Computed values

Formula & Symmetry & Functional & Volume [Å³/atom] & measured \\
\hline
CdSe & No. 160 & r2SCAN+rVV10 & 28.4 & CdSe (P63mc): volume = 28.05 Å³/atom (diffraction) \\
NiP & Cmc21 & DFT-r2SCAN & 12.2 & NiP (Pbca): volume = 12.72 Å³/atom (diffraction) \\
KCaBe2(BO3)2F & P-31c & DFT-r2SCAN & 10.8 & volume = 10.73 Å³/atom (293 K, diffraction) \\
Bi2Sn2Te5 & P-3m1 & r2SCAN+rVV10 & 33.5 & - \\